monoclinic ScTaO4 (scandium tantalate) (P2_1, No. 4) by r2SCAN → volume 10.9 Å³/atom
monoclinic CdHgZn2Te4 (Cm, No. 8) by r²SCAN+D3(BJ)-ATM → volume 31.4 Å³/atom
monoclinic TaMn2Fe2Cd (C2, No. 5) by MACE-MPA-0 (machine-learned potential) → volume 13.5 Å³/atom
orthorhombic CaPtZn3 (Cmcm, No. 63) by PBEsol → volume 18.2 Å³/atom
monoclinic Ca2MgRh2 (C2/m, No. 12) by r2SCAN → volume 21.3 Å³/atom
Ta3Zn2N (P4132) by PBEsol → volume 13.8 Å³/atom
rhombohedral ScCu4P2 (R-3m, No. 166) by MACE-MPA-0 (machine-learned potential) → volume 13.9 Å³/atom
tetragonal Ni2AuSn (I4/mmm, No. 139) by r2SCAN → volume 14.4 Å³/atom
monoclinic AgCuAl (P2_1/m, No. 11) by r2SCAN → volume 14.5 Å³/atom
tetragonal Au4Cu4In (I4/m, No. 87) by r2SCAN → volume 15.6 Å³/atom
orthorhombic KNaPtAs2 (Cmcm, No. 63) by MACE-MPA-0 (machine-learned potential) → volume 25.6 Å³/atom
CsYbI3 (Pnma) by r2SCAN → volume 45.8 Å³/atom
monoclinic La2Ru2Ir2As3P (C2, No. 5) by r²SCAN+SOC → volume 19.1 Å³/atom
orthorhombic BaLa3Sr4Zn2 (Amm2, No. 38) by r2SCAN → volume 42.1 Å³/atom
Pb2MgCdSn2Se6 (C2) by LDA → volume 25.3 Å³/atom
orthorhombic Co4Ni3 (Immm, No. 71) by MEAM (force field) → volume 11.0 Å³/atom
tetragonal Fe4Pt3Ni (P4/mmm, No. 123) by r2SCAN → volume 13.3 Å³/atom
Sr2NH (R-3m) by PET-MAD-S 1.6+D3(BJ) (machine-learned potential) → volume 19.4 Å³/atom
tetragonal Ba3GeO (I4/mcm, No. 140) by HSE06 → volume 30.9 Å³/atom
hexagonal ThIrAl (P-62m, No. 189) by r²SCAN+D3(BJ) → volume 20.4 Å³/atom
orthorhombic AgCu2Al4 (Fmm2, No. 42) by HSE06 → volume 15.0 Å³/atom
K3NaAu2As2 (Pm) by HSE06 → volume 28.5 Å³/atom
monoclinic Ba2Ca2Au4BiSb3 (Cm, No. 8) by PBEsol → volume 27.2 Å³/atom
θ-TaN (P-6m2) by LDA → volume 10.4 Å³/atom [expt.: volume = 10.78 Å³/atom (diffraction)]